DFT results

Crystal & Space group & System & Method & Result & lab value \\
\hline
trigonal PbMg$_2$Se$_2$Te & P3m1, trigonal & - & B1WC & calculated smallest direct gap 2.019 eV & - \\
rhombohedral UCaO$_4$ & R-3m, rhombohedral & - & HSE06 & calculated band gap E$_g$ 3.82 eV & - \\
rhombohedral Al$_5$NAs$_2$Sb$_2$ & R3m, rhombohedral & using the Ga$_5$NAs$_2$Sb$_2$ cell parameters & PBEsol & DOS within ~0.2 eV of E$_F$ 0.120 states/eV per atom & - \\
C40 WAl$_2$ & - & - & PBEsol & DOS within ~0.2 eV of E$_F$ 0.736 states/eV per atom & - \\
Cd2SSe & R-3m & +4.5% shear strain between [1-100] and [11-20] & PBEsol & strain energy per atom 4.049 meV per atom; σ$_{shear}$ 1.432 GPa & - \\
Be2Cd3SSe4 & I-4m2 & +1.5% biaxial strain in the (001) plane & PET-OMat-S+D3(BJ) (machine-learned potential) & strain energy per atom 2.060 meV per atom; mean in-plane normal stress in the tension-positive convention 0.959 GPa & - \\
rhombohedral Y$_3$B & R-3m, rhombohedral & - & PET-OMat-S (machine-learned potential) & formation energy per atom 0.09 eV atom⁻¹ & - \\
Cs$_2$AgBiCl$_6$ double perovskite & Fm-3m, cubic & ε$_{biax}$ = -0.75% in the (001) plane & vdW-DF-C09 & volume 30.5 Å^3/atom & unstrained Cs2AgBiCl6 (Fm-3m): volume = 31.43 Å³/atom (293 K, diffraction) \\